Simulation summary

According to PET-OMAD-S (machine-learned potential), K3NaCu4Mo4N8 (#119) has a formation energy of -0.03 eV per atom.
According to rVV10, In substituting for Ge in MgGe2Br6 (P-3m1) (1 in 8) (remark: doubtful: the moment doesn't fit the electron count, so bands are partly filled on this k-mesh) has a net spin moment of the cell of 0.556 μB and a largest spin moment on one atom of 0.166 μB.
According to PET-OMat-S (machine-learned potential), the (010) surface of PtNiSi2 (Pmc21) (11.6 Å film) has a surface energy of 1.83 J/m².
According to r2SCAN, a tin-for-tungsten substitution (site 1 of 2) in WMo3N4 (#8) (site fraction 1/4) has a density of states within about 0.4 eV of the Fermi level of 0.353 states/eV per atom.
At the r2SCAN level, a freestanding sheet of rhombohedral graphite (C) (2-layer) (remark: doubtful) shows a work function of 4.34 eV. As measured, C (graphene, P63/mmc) has a work function of 4.6 eV (monolayer).
According to HSE06@PBE, zinc-blende SiGe (110) (hydrogen-terminated film, 6.0 Å thick) has a calculated smallest direct gap of 2.172 eV.
At the r2SCAN level, an arsenic-for-phosphorus substitution in BaPtP (#198) (site fraction 1/16) shows a substitution energy of 0.24 eV.
At the TPSS level, Zn2SeTe (11-20) (#156) (8.4 Å slab) shows an ionization energy of 5.59 eV.